First-principles data

crystal, space group, functional, volume [Å³ per atom], experiment
orthorhombic Mg₁₀Si₃O₁₈H₄, Pnn2, r²SCAN+D3, 9, volume 8.94 Å³/atom (diffraction)
orthorhombic PtZr, Cmcm, vdW-DF2, 21, PtZr (Pm-3m): volume 18.13 Å³/atom (diffraction)
γ-InSe, R3m, rev-vdW-DF2, 30, -
GaBr3, P21/c, rVV10, 32, volume 32.76 Å³/atom (diffraction)
bixbyite-type dithulium trisulfide, -, HSEsol, 24, volume 24.35 Å³/atom (diffraction)
hexagonal Pt₂B, P6₃/mmc, HSE06+D3, 12, -
monoclinic CdNa₂Ge₂Se₆, Cc, SCAN, 28, "volume 27.11 Å³/atom (296 K, diffraction)"
cubic NiHoSb, F-43m, AM05, 20, volume 20.74 Å³/atom (diffraction)